trigonal La$_2$Au$_2$GeIn [P3m1, #156] by GGA-PBEsol → average volume per atom 24.2 Å³ per atom
rhombohedral BiAlO$_3$ [R-3c, #167] by GGA-PBE → theoretical VBM–CBM gap 2.37 eV
Al4TeSeS2 [P3m1], at 3 GPa by rVV10 → average volume per atom 23.6 Å³ per atom
trigonal Cd$_2$HgZnS$_4$ [P3m1, #156], P3m1-type order, 30% pairs of dissimilar atoms by Stillinger-Weber (force field) → average volume per atom 23.5 Å³ per atom
trigonal TiSnSi$_2$O$_8$ [P3, #143], at 1.5 GPa by GGA-PBEsol → theoretical E$_g$^dir 3.692 eV
orthorhombic tantalum pentoxide [Pbam, #55] by mBJ → electron effective mass m* 0.81 mₑ
monoclinic Zr$_2$TiNiSi$_4$ [Pm, #6], -3% equibiaxial strain in (100) by GGA-PBE → cell length a 5.340 Å, b lattice parameter 3.644 Å, c-axis lattice parameter 6.263 Å, density ρ 5.493 g/cc, mean NN distance 2.498 Å, minimum first-shell coordination distance d$_{min}$ of Ni 2.424 Å
monoclinic MgZn$_3$O$_4$ [Cm, #8] by r²SCAN → E$_f$ -1.98 eV per atom
tetragonal Fe$_2$Pd$_3$ [I4/mmm, #139] by GGA-PBEsol → density of states N(E) averaged over approximately E$_F$ ± 0.2 eV 0.999 states/eV per atom, spin polarisation near the Fermi level -73.54 %, largest local magnetic moment (spin contribution) 3.251 Bohr magnetons
monoclinic Au$_2$AgInSn$_4$ [P2/m, #10] by r²SCAN → avg. NN distance at the Ag site (8 neighbors) 2.851 Å
tetragonal NaCuZnTe$_2$ [P-4m2, #115] by GGA-PBEsol → theoretical VBM–CBM gap 0.44 eV
monoclinic MgSbF$_5$ [P2$_1$/c, #14], +1.6% equibiaxial strain in (010) by r²SCAN → theoretical E$_g$^dir 4.733 eV
rhombohedral barium titanate, uniaxial strain ε = -3.6% along [1-100] by rigid-ion Morse (force field) (remark: doubtful) → average volume per atom 12.6 Å³ per atom; vs measured: unstrained BaTiO3 (R3m): volume 12.83 Å³/atom (diffraction)
tetragonal TaNbP$_2$ [P4/mmm, #123] by PET-OMat-S (machine-learned potential) → elastic tensor component C$_{44}$ 42.26 GPa, Poisson's ratio (Voigt–Reuss–Hill average) 0.318, v$_L$ (polycrystal) 5.663 km/s, transverse elastic wave velocity in the polycrystal 2.926 km/s, Debye temperature derived from elastic moduli 384.4 K
monoclinic TiNb$_2$MoN$_4$ [P2/m, #10] by PET-OMat-S (machine-learned potential) → modulus of rigidity (Hill average) 168.0 GPa, E$_{Hill}$ 423.0 GPa
monoclinic aluminum phosphate [P2$_1$, #4], +3% equibiaxial strain in (010) by HSE06@PBE → theoretical VBM–CBM gap 7.15 eV; vs measured: unstrained AlPO4 (phase not stated): optical gap 8.1 eV
Ga4TeSeS2 [P3m1] by LDA → hole effective mass m$_h$* harmonically averaged over directions 0.233 mₑ, modulus of rigidity (Hill average) 19.30 GPa, E$_{Hill}$ 48.55 GPa, elastic tensor component C$_{11}$ 103.2 GPa, elastic tensor component C$_{12}$ 28.93 GPa, elastic tensor component C$_{13}$ 13.51 GPa
orthorhombic Ta$_3$Ti$_5$Si$_8$ [Pmm2, #25] by PET-OMat-S (machine-learned potential) → lowest q = 0 optical phonon frequency ν$_{opt}$ (minus sign if imaginary) 47.33 1/cm
trigonal AuInSn$_2$ [P-3m1, #164] by PET-OMat-S (machine-learned potential) (remark: without LO-TO splitting) → highest phonon wavenumber at q = 0 (without LO–TO splitting) 127 1/cm
tetragonal TlGaBi$_2$ [P4/mmm, #123] by GGA-PBE (remark: doubtful: it includes the strain energy of another functional's geometry) → E$_f$ 0.08 eV per atom
trigonal Na$_2$PO$_8$F [P3, #143] by GGA-PBEsol → average volume per atom 18.1 Å³ per atom
zinc-blende cadmium telluride [F-43m, #216], +1% strain along [111], no Poisson relaxation by GGA-PBEsol (remark: doubtful) → static k value 12.7; vs measured: unstrained CdTe (zincblende, F-43m): static permittivity 10.36 (300 K)
monoclinic InGaPAs [Cm, #8], -3% equibiaxial strain in (001) by GGA-PBE (remark: doubtful: the gap is so narrow that the bands may be inverted) → hole effective mass m$_h$* harmonically averaged over directions 0.065 mₑ
hexagonal LaAg$_2$ [P6/mmm, #191] by AM05 → average volume per atom 23.4 Å³ per atom